{"compound": "Sr3Bi2Se6", "space_group": "R-3m", "method": "HSE", "theoretical least direct gap [eV]": 1.24, "theoretical band gap with spin-orbit coupling [eV]": 0.60}
{"compound": "Zn3V2O8", "space_group": "P4332", "method": "HSE", "theoretical least direct gap [eV]": 4.34, "experiment": "Zn3V2O8 (Cmce): band gap 2.96 eV (powder, UV-vis absorption edge with integrating sphere)"}
{"compound": "TiSi2O6", "space_group": "P43212", "method": "HSE", "theoretical least direct gap [eV]": 6.30, "density [g/cm³]": 2.39, "energy above competing phases [meV/atom]": 37}
{"compound": "PdBaS2", "space_group": "Cmcm", "method": "HSE", "theoretical least direct gap [eV]": 1.32}
{"compound": "Sn7Hf3O20", "space_group": "Cmmm", "method": "HSE", "theoretical least direct gap [eV]": 3.37, "theoretical band gap with spin-orbit coupling [eV]": 3.37}
{"compound": "BeZnSe2", "space_group": "Pmn21", "method": "HSEsol", "theoretical least direct gap [eV]": 3.31, "theoretical band gap with spin-orbit coupling [eV]": 3.24, "density [g/cm³]": 4.96, "energy above competing phases [meV/atom]": 29}
{"compound": "SnB2O5", "space_group": "P21/c", "method": "HSE", "theoretical least direct gap [eV]": 3.82, "theoretical band gap with spin-orbit coupling [eV]": 3.69}
{"compound": "Ca6HfO8", "space_group": "Fm-3m", "method": "r²SCAN", "theoretical least direct gap [eV]": 4.70}
{"compound": "NbPbF7", "space_group": "Pa-3", "method": "HSE", "theoretical least direct gap [eV]": 6.19}
{"compound": "beta-tetraphosphorus trisulfide diiodide", "method": "HSE", "theoretical least direct gap [eV]": 2.45}
{"compound": "Sn2ZrO6", "space_group": "Pbcn", "method": "HSE", "theoretical least direct gap [eV]": 4.32, "theoretical band gap with spin-orbit coupling [eV]": 4.32}
{"compound": "ThMg2O4", "space_group": "P4/nmm", "method": "r2SCAN+U", "theoretical least direct gap [eV]": 4.87}